Simulation summary

We ran r2SCAN meta-GGA on SrInN [P4/nmm] and found that its lattice constant a is 3.878 Å, its length of lattice vector c is 8.309 Å, its calculated density is 5.752 g/cm^3, its avg. NN distance r_NN is 2.229 Å and its mean separation ⟨d⟩ between strontium and its 5 closest neighbors is 2.708 Å.

We ran r2SCAN meta-GGA on Cs2HfBr5I [I4mm] (+1% strain applied along the [110] axis) and found that its lattice constant a is 7.924 Å, its length of lattice vector c is 11.09 Å, its calculated density is 4.631 g/cm^3, its avg. NN distance r_NN is 2.935 Å, its shortest Hf–X distance (X in the first shell) is 2.609 Å and its first-shell Hf bond distance (max.) is 2.875 Å.

When Ir3In2Al [P4/mmm] (+3.6% biaxial strain in the (001) plane) is calculated with r2SCAN meta-GGA, the lattice constant a is 3.126 Å, the length of lattice vector c is 9.849 Å, the calculated density is 14.38 g/cm^3, the avg. NN distance r_NN is 2.718 Å, the shortest Al–X distance (X in the first shell) is 2.637 Å and the first-shell Al bond distance (max.) is 2.637 Å.

We ran r2SCAN meta-GGA on MoAl2 [P4/mmm] and found that its lattice constant a is 4.551 Å, its length of lattice vector c is 2.746 Å, its calculated density is 4.376 g/cm^3 and its avg. NN distance r_NN is 2.658 Å.

We ran r2SCAN meta-GGA on 33R-silicon carbide [R3m] ((0001)-plane biaxial strain: +1.5%) and found that its lattice constant a is 3.125 Å, its length of lattice vector c is 82.88 Å, its calculated density is 3.136 g/cm^3, its avg. NN distance r_NN is 1.893 Å, its shortest C–X distance (X in the first shell) is 1.890 Å and its first-shell C bond distance (max.) is 1.909 Å. As measured, unstrained SiC (33R, R3m) has a = 3.073, c = 82.94 Å (hexagonal axes). As measured, unstrained SiC (moissanite, hexagonal, Z = 6, P63mc) has a density of 3.218 g/cm³.

When ScSbNi2O6 [R3] is calculated with r2SCAN meta-GGA (remark: not the ground state), the lattice constant a is 5.166 Å, the length of lattice vector c is 14.04 Å, the calculated density is 5.836 g/cm^3 and the avg. NN distance r_NN is 2.007 Å. In experiments on it, a = 5.163, c = 14.008 Å (powder, 20 K, synchrotron X-ray diffraction).

We ran r2SCAN meta-GGA on TlInSeCl6 [I-4] (-2.4% uniaxial strain along [001]) and found that its lattice constant a is 7.072 Å, its length of lattice vector c is 9.676 Å, its calculated density is 4.192 g/cm^3, its avg. NN distance r_NN is 2.649 Å, its shortest Tl–X distance (X in the first shell) is 3.477 Å and its first-shell Tl bond distance (max.) is 3.536 Å.

When PbRuTeO6 [P312] (at 2.5 GPa) is calculated with HSE06 hybrid DFT, the lattice constant a is 5.215 Å, the length of lattice vector c is 5.320 Å, the calculated density is 7.049 g/cm^3, the avg. NN distance r_NN is 2.002 Å, the shortest Pb–X distance (X in the first shell) is 2.541 Å and the first-shell Pb bond distance (max.) is 2.541 Å.

When vanadium(III) sulfide (V2S3) [R-3c] (at 2 GPa) is calculated with r2SCAN meta-GGA, the lattice constant a is 5.651 Å, the length of lattice vector c is 16.61 Å, the calculated density is 4.294 g/cm^3, the avg. NN distance r_NN is 2.319 Å, the shortest V–X distance (X in the first shell) is 2.319 Å and the first-shell V bond distance (max.) is 2.372 Å. Measurements on V2S3 (phase not stated) at ambient pressure find a density of 4.7 g/cm³ (288 to 298 K).

When ordered Mg0.25Cd0.75S [P3m1] is calculated with r2SCAN meta-GGA, the lattice constant a is 4.129 Å, the length of lattice vector c is 13.40 Å, the calculated density is 4.112 g/cm^3, the avg. NN distance r_NN is 2.509 Å, the shortest Mg–X distance (X in the first shell) is 2.453 Å and the first-shell Mg bond distance (max.) is 2.486 Å.

We ran HSE06 hybrid DFT on CsNa2Bi [Pmmn] (-0.5% strain applied along the [010] axis) and found that its lattice constant a is 5.513 Å, its lattice parameter b is 7.615 Å, its length of lattice vector c is 7.882 Å, its calculated density is 3.893 g/cm^3, its avg. NN distance r_NN is 3.448 Å and its shortest Na–X distance (X in the first shell) is 3.231 Å.

When vanadium pentoxide (V2O5) [P-1] is calculated with rVV10 (remark: doubtful), the lattice constant a is 4.282 Å and the length of lattice vector c is 6.724 Å.

We ran r2SCAN meta-GGA on LiO [P-62m] and found that its lattice constant a is 5.303 Å, its length of lattice vector c is 3.952 Å, its calculated density is 2.374 g/cm^3, its avg. NN distance r_NN is 1.764 Å, its shortest O–X distance (X in the first shell) is 1.514 Å and its first-shell O bond distance (max.) is 1.525 Å. In the lab, LiO (P63/mmc) shows a density of 2.31 g/cm³.

We ran r2SCAN+rVV10 on 2H-MoTe2 [P63/mmc] (-1.5% uniaxial strain along [0001]) and found that its lattice constant a is 3.550 Å, its length of lattice vector c is 13.99 Å, its calculated density is 7.635 g/cm^3, its avg. NN distance r_NN is 2.723 Å, its shortest Te–X distance (X in the first shell) is 2.723 Å and its first-shell Te bond distance (max.) is 2.723 Å. When unstrained MoTe2 (2H, P63/mmc) is measured, a = 3.517 Å. When unstrained MoTe2 (P63/mmc) is measured, the density is 7.7 g/cm³.

We ran HSE06 hybrid DFT on PbCdSn2Se4 [C2/m] and found that its lattice constant a is 13.95 Å, its lattice parameter b is 4.244 Å, its length of lattice vector c is 7.397 Å, its calculated density is 6.729 g/cm^3, its avg. NN distance r_NN is 2.882 Å and its conventional unit cell angle β is 100.4 °.

We ran r2SCAN meta-GGA on gallium oxide (Ga2O3) [Ia-3] (at 4.5 GPa) and found that its lattice constant a is 9.202 Å, its calculated density is 6.391 g/cm^3, its avg. NN distance r_NN is 1.925 Å, its shortest O–X distance (X in the first shell) is 1.920 Å, its first-shell O bond distance (max.) is 2.025 Å and its volume change is -1.992 %. Experimentally, Ga2O3 (Ia-3) has a = 9.255 Å (film, X-ray diffraction). Experimentally, Ga2O3 (α (corundum), R-3c) at ambient pressure has a density of 6.4762 g/cm³ (297 K, X-ray density).

When InAlSb2 [P3m1] is calculated with r2SCAN meta-GGA, the lattice constant a is 4.486 Å, the length of lattice vector c is 7.403 Å, the calculated density is 4.958 g/cm^3, the avg. NN distance r_NN is 2.719 Å, the shortest Sb–X distance (X in the first shell) is 2.681 Å and the first-shell Sb bond distance (max.) is 2.839 Å.

When Zr3RhGa3Ge2 [P-62m] is calculated with r2SCAN meta-GGA, the lattice constant a is 6.718 Å, the length of lattice vector c is 3.967 Å, the calculated density is 7.828 g/cm^3 and the avg. NN distance r_NN is 2.652 Å.

We ran HSE06 hybrid DFT on CuInAl3GaO8 [R3m] and found that its lattice constant a is 5.811 Å, its length of lattice vector c is 14.54 Å, its calculated density is 5.355 g/cm^3, its avg. NN distance r_NN is 1.932 Å, its shortest O–X distance (X in the first shell) is 1.891 Å and its first-shell O bond distance (max.) is 2.043 Å.

When oxalic acid (C2H2O4) [P2_1/c] is calculated with r2SCAN+D3(BJ), the lattice constant a is 5.265 Å, the lattice parameter b is 5.815 Å, the calculated density is 2.046 g/cm^3, the avg. NN distance r_NN is 1.116 Å, the conventional unit cell angle β is 116.7 ° and the first-shell O bond distance (max.) is 1.222 Å. In experiments on C2H2O4 (P21/c), a = 5.317, b = 5.944, c = 5.399 Å (single crystal, 156 K, single-crystal X-ray diffraction, on the paper's own axes).

When CaAuCuSi2 [F222] is calculated with r2SCAN meta-GGA, the lattice constant a is 5.877 Å, the lattice parameter b is 5.884 Å, the length of lattice vector c is 10.09 Å, the calculated density is 6.789 g/cm^3, the avg. NN distance r_NN is 2.557 Å and the mean separation ⟨d⟩ between gold and its 4 closest neighbors is 2.484 Å.

We ran r2SCAN meta-GGA on NaAg2InCl6 [R3] ((0001)-plane biaxial strain: -1.5%) and found that its lattice constant a is 6.707 Å, its length of lattice vector c is 18.52 Å, its calculated density is 3.910 g/cm^3, its avg. NN distance r_NN is 2.576 Å, its shortest Cl–X distance (X in the first shell) is 2.528 Å and its first-shell Cl bond distance (max.) is 2.920 Å.

When GeSi7C2 [R3m] is calculated with r2SCAN meta-GGA, the lattice constant a is 3.573 Å, the length of lattice vector c is 44.53 Å, the calculated density is 2.968 g/cm^3, the avg. NN distance r_NN is 2.122 Å, the shortest C–X distance (X in the first shell) is 1.900 Å and the first-shell C bond distance (max.) is 2.152 Å.

When HfNbMoN3 [P312] is calculated with r2SCAN meta-GGA, the lattice constant a is 5.103 Å, the length of lattice vector c is 5.791 Å, the calculated density is 10.41 g/cm^3 and the avg. NN distance r_NN is 2.230 Å.